When orthorhombic CoPtPdMn in No. 47 is calculated with DFT (PBE), the longest center-to-vertex distance in the Co coordination polyhedron is 2.724 Å.

When rhombohedral Hg₂NBr in No. 160 (pressurized to 2 GPa) is calculated with PBE+D4, the volume is 23 Å^3/atom.

When orthorhombic Mg₇SiN₆ in No. 72 is calculated with DFT (PBE), the computed bandgap energy is 1.6 eV.

We ran PET-OMat-S (machine-learned potential) on WNb3Te8 in Imm2 (remark: doubtful: it includes the strain energy of another functional's geometry) and found that its formation energy is -0.4 eV/atom.

We ran optB88-vdW on rhombohedral Pt₂Cd₃Sn in No. 160 and found that its formation energy is -0.3 eV/atom.

When trigonal Ga₄Al₂P₃As₃ in No. 156 (uniaxially strained by +1% along [112̄0]) is calculated with r2SCAN+D3(BJ), the computed bandgap energy is 1.2 eV.

When Y6ScInN8 in C2/m (+1.5% uniaxial strain along [100]) is calculated with DFT (PBEsol), the m_e* is 0.26 m_e.

When tetragonal KCuMnN₂ in No. 115 is calculated with DFT (PBEsol), the net magnetic moment μ is 0.6 Bohr magnetons per atom.

When Sr3ScNbO7 in I4mm (on the lattice of Sr3GaNbO7) is calculated with DFT (PBE), the computed bandgap energy is 0.3 eV.

When orthorhombic SrCaAsI in No. 25 is calculated with LAK, the volume is 45 Å^3/atom.

We ran DFT (PBE) on trigonal Ga₂Al₄AsPSb₄ in No. 156 (biaxially strained by -2.4% in the (0001) plane) and found that its volume is 26 Å^3/atom.

When NbMo3S8 in Pmm2 (+1.5% uniaxial strain along [001]) is calculated with PBE+D3(BJ), the density of states within about 0.4 eV of the Fermi energy is 0.238 states/eV per atom, the elastic strain energy is 2.312 meV atom⁻¹ and the tension-positive uniaxial stress is 2.978 GPa.

We ran DFT (r2SCAN) on tetragonal PbZnO₂ in No. 129 (biaxially strained by +2% in the (001) plane) and found that its computed bandgap energy is 0.7 eV.

We ran DFT (PBEsol) on a sheet of Fe2AsCl (-1.6% uniaxial strain along a shortest lattice vector) and found that its average nearest-neighbor distance is 2.402 Å, its separation of the outermost nuclei along the surface normal is 3.409 Å, its d_min(Fe–first shell) is 2.399 Å, its longest center-to-vertex distance in the Fe coordination polyhedron is 2.415 Å and its resulting in-plane strain in the transverse direction is 1.853 %.

When orthorhombic GeHfO₄ in No. 65 is calculated with rSCAN, the orientationally averaged effective hole mass (harmonic average) is 1.723 m_e.

We ran DFT (PBE) on Bi in C2/m and found that its density of states within about 0.4 eV of the Fermi energy is 0.573 states/eV per atom.

When cubic ZrNbCl₆ in No. 225 is calculated with SCAN (remark: doubtful: it includes the strain energy of another functional's geometry), the formation energy is -1.5 eV/atom.

When InBAs2 in P-4m2 (+1.5% biaxial strain in the (001) plane) is calculated with PET-OMAD-S (machine-learned potential) (remark: without LO-TO splitting), the highest phonon wavenumber at q = 0 (without LO–TO splitting) is 557 cm⁻¹.

When cubic Al₃S₄ in No. 227 is calculated with LAK (remark: doubtful: it includes the strain energy of another functional's geometry), the formation energy is -1.0 eV/atom.

We ran DFT (PBEsol) on hexagonal CuO in No. 186 (pressurized to 2.5 GPa) and found that its volume is 11 Å^3/atom. When CuO (C2/c) at ambient pressure is measured, the volume is 10.13 Å³/atom (diffraction).

When wurtzite MgTe in No. 186 (biaxially strained by +2% in the (112̄0) plane) is calculated with DFT (PBE), the computed E_g (direct) is 2.165 eV. When unstrained MgTe (β, wurtzite, P63mc) is measured, the band gap is 3.49 eV (direct).

When rhombohedral Sb in R-3m (+1% biaxial strain in the (0001) plane, other dimensions held) is calculated with DFT (PBEsol), the average nearest-neighbor distance is 2.944 Å, the d_min(Sb–first shell) is 2.944 Å and the longest center-to-vertex distance in the Sb coordination polyhedron is 3.326 Å.

When orthorhombic SnO in No. 31 is calculated with DFT (LDA), the volume is 17 Å^3/atom. Measurements on SnO (P4/nmm) find a volume of 17.48 Å³/atom (diffraction).

When trigonal ZrSSe in No. 156 is calculated with DFT (LDA), the computed E_g (direct) is 1.119 eV.